Calculated properties

PBE run on FePd2Pt (Pmmm) finished: volume = 14.8 Å³ per atom
PBE run on BaPbNb2O6 (Fm-3m) finished: Poisson's ratio ν_H in the Hill approximation = 0.342, longitudinal wave velocity of the polycrystalline aggregate = 5.825 km s⁻¹, v_t (polycrystal) = 2.855 km s⁻¹, θ_D from elastic constants = 398.1 K
PBEsol run on perovskite CdSnO3 finished: calculated minimum vertical band gap = 0.830 eV; vs measured: optical gap = 3.0 eV (at an unstated temperature)
MACE-MPA-0 (machine-learned potential) run on GaAl3Sb2As2 (Amm2) finished: volume = 26.5 Å³ per atom
PBE run on ZrGe3O8 (C2/m), at 6 gigapascals finished: direction-averaged hole mass m_h (harmonic mean) = 1.548 m_e
rev-vdW-DF2 run on MoSSe (P63mc), +2.4% biaxial strain in the (0001) plane finished: lowest zone-center optical phonon frequency (negative if imaginary) = 27.17 cm⁻¹
HSE06@PBE run on CdSiO3 (C2/m) finished: calculated band gap = 3.78 eV; vs measured: CdSiO3 (P21/c): band gap = 5.1 eV (powder, 10 K, synchrotron UV-VUV luminescence excitation edge)
PBEsol run on Y2ScGaN4 (R-3m) finished: ρ = 5.903 g cm⁻³, average nearest-neighbor distance = 2.276 Å, a = 3.290 Å, unit-cell edge length c = 31.38 Å, average distance from the Ga site to its 6 nearest neighbors = 2.222 Å
MACE-MPA-0 (machine-learned potential) run on NiAs-type MoN, applied [0001]–[11-20] shear of +4.5% finished: ΔE vs. the undeformed cell = 12.26 meV/atom, τ_shear = 8.735 GPa
SevenNet-l3i5 (machine-learned potential) run on SnSi3C2Ge2 (Cm), +2% uniaxial deformation along [001], cell otherwise fixed (remark: doubtful: it relaxed to a cell whose proportions differ from the given one's by over 8%) finished: ΔE vs. the undeformed cell = 3.587 meV/atom, σ_uniaxial (tensile > 0) = 3.318 GPa
HSE06 run on Sr4ZrTi3O12 (Pmmm), at 4 gigapascals finished: calculated band gap = 3.59 eV
PET-MAD-S 1.6 (machine-learned potential) run on Sc3CoC4 (Immm), (001) biaxial strain, ε = -2% finished: ΔE vs. the undeformed cell = 10.35 meV/atom, average in-plane normal stress (+ tensile, − compressive) = -7.750 GPa
PBE run on wurtzite BP, (0001) biaxial strain, ε = +2% finished: a = 3.262 Å, unit-cell edge length c = 5.294 Å, ρ = 2.844 g cm⁻³, average nearest-neighbor distance = 1.990 Å, minimum first-shell coordination distance d_min of P = 1.990 Å, longest P bond length in the first coordination shell = 1.995 Å; vs measured: unstrained BP (cubic, F-43m): density = 2.97 g/cm³ (theoretical density)
PBE+D3(BJ) run on ordered In0.25Ga0.75S (P3m1), +1.5% uniaxial deformation along [1-100] finished: ΔE vs. the undeformed cell = 1.308 meV/atom, σ_uniaxial (tensile > 0) = 1.319 GPa
PBEsol run on MoCo3 (P-6m2), lattice parameters set to MoRu3 values finished: net magnetization = 1.10 Bohr magnetons per atom
PET-OMat-S (machine-learned potential) run on TiNbMo2 (Imm2) finished: volume = 16.5 Å³ per atom